| compound | space group | system | expt. | functional | remark | result |
|---|---|---|---|---|---|---|
| CuSn₄As₃ | P-6m2 | - | - | GGA-PBEsol | - | electronic density of states near the Fermi level (within about 0.2 eV) 0.478 states/eV per atom |
| PtCoB₂ | P2₁/m | in the FeCoB₂ lattice | - | GGA-PBEsol | - | electronic density of states near the Fermi level (within about 0.2 eV) 0.509 states/eV per atom |
| rock-salt InN | Fm-3m | in the HfN lattice | unstrained InN (wurtzite, P63mc): band gap = 0.7 eV (298 K, approximate) | PW91 | - | theoretical band gap E_g 0.54 eV |
| Nb₂CN | Imma | - | - | SevenNet-0 (machine-learned potential) | - | mean atomic volume 11.3 Å³ per atom |
| ordered Al₀.₅Ga₁.₅O₃ | R3 | ε_biax = +1% in the (0001) plane | - | GGA-PBE | - | conduction-band effective mass 0.25 m_e |
| Bi2O3 | P42/mcm | - | - | PBE+D3(BJ) | - | electronic density of states near the Fermi level (within about 0.2 eV) 0.059 states/eV per atom |
| WGeSiO₆ | P2 | ε_biax = -2% in the (001) plane | - | GGA-PBE | - | unit-cell parameter a 4.594 Å; cell length b 6.324 Å; c-axis length 5.367 Å; mass density 4.377 g/cc; mean nearest-neighbour distance 1.700 Å; minimum first-shell coordination distance d_min of Si 1.633 Å |
| CaPt2Al9 | P6/mmm | +2% biaxial strain in the (0001) plane | - | GGA-PBE | - | unit-cell parameter a 8.376 Å; c-axis length 3.820 Å; mass density 4.816 g/cc; mean nearest-neighbour distance 2.657 Å; minimum first-shell coordination distance d_min of Ca 3.471 Å; longest Ca–X distance (X = first-shell neighbor) 3.471 Å |
| Sn₄PtSe₁₀ | P-3m1 | under uniaxial strain of +1% in the [11-20] direction | - | r2SCAN+rVV10 | - | mean atomic volume 25.4 Å³ per atom |
| TiNbCSi | R3m | at 10 GPa | - | GGA-PBE | - | ΔV/V_0 -5.100 % |
| PtNiSi₂ | Pmn2₁ | under uniaxial strain of -3% in the [010] direction | - | GGA-PBEsol | - | unit-cell parameter a 3.551 Å; cell length b 5.180 Å; c-axis length 5.792 Å; mass density 9.663 g/cc; mean nearest-neighbour distance 2.344 Å; minimum first-shell coordination distance d_min of Ni 2.356 Å |
| wurtzite MgTe | - | - | - | GGA-PBEsol | - | min. optical phonon freq. at Γ (imag. as negative) 36.45 1/cm; ε_∞ (isotropic average) 5.573; long-wavelength refractive index n_∞ averaged over polarisation directions 2.361; n_e − n_o 0.028 |
| CoNi₂Si₆ | Immm | external pressure of 2.5 GPa | - | r2SCAN meta-GGA | - | unit-cell parameter a 3.758 Å; cell length b 5.323 Å; c-axis length 11.26 Å; mass density 5.083 g/cc; mean nearest-neighbour distance 2.290 Å |
| LiTaO₃ | Pnma | - | LiTaO3 (3m, R3c): density = 7.45 g/cm³ (single crystal) | GGA-PBE | - | unit-cell parameter a 5.115 Å; cell length b 8.851 Å; c-axis length 4.742 Å; mass density 7.297 g/cc; mean nearest-neighbour distance 1.951 Å; shortest interatomic distance involving Ta 1.919 Å |
| ordered Zr₁.₅Ti₁.₅C₂ | P3m1 | - | - | DFT-LDA | - | theoretical band gap E_g 0.00 eV |
| V4AlTe8 | F-43m | - | - | SevenNet-l3i5 (machine-learned potential) | - | min. optical phonon freq. at Γ (imag. as negative) 47.17 1/cm |
| Mg₂Hg₃S₄Se | R3m | - | - | optB86b-vdW | - | hole effective mass m_h* harmonically averaged over directions 0.165 m_e |
| CaCdSn | P-62m | - | - | r2SCAN meta-GGA | doubtful: it includes the strain energy of another functional's geometry | heat of formation -0.56 eV atom⁻¹ |
| ordered Al₀.₂₅Ga₀.₇₅Sb | P-43m | under uniaxial strain of +1.2% in the [111] direction | - | PET-MAD-S 1.6+D3(BJ) (machine-learned potential) | - | mean atomic volume 28.8 Å³ per atom |
| CdCl2-type NiCl2 | R-3m | -1% biaxial strain in the (0001) plane | - | rev-vdW-DF2 | - | net magnetic moment μ 0.67 μ_B/atom |
| MgGePb₂N₄ | Aem2 | - | - | PET-OMat-S (machine-learned potential) | - | heat of formation 0.17 eV atom⁻¹ |
| Li₂AuSn | F-43m | external pressure of 1.5 GPa | Li2AuSn (F-43m) at ambient pressure: volume = 16.68 Å³/atom (diffraction) | GGA-PBEsol | - | mean atomic volume 16.4 Å³ per atom |
| ordered GaTe₀.₅S₀.₅ | R-3m | - | - | PET-OMat-S (machine-learned potential) | - | min. optical phonon freq. at Γ (imag. as negative) 41.53 1/cm |
| hcp Ru | P6₃/mmc | - | bulk modulus = 320.8 GPa (300 K) | GGA-PBEsol | - | K_0 351 GPa |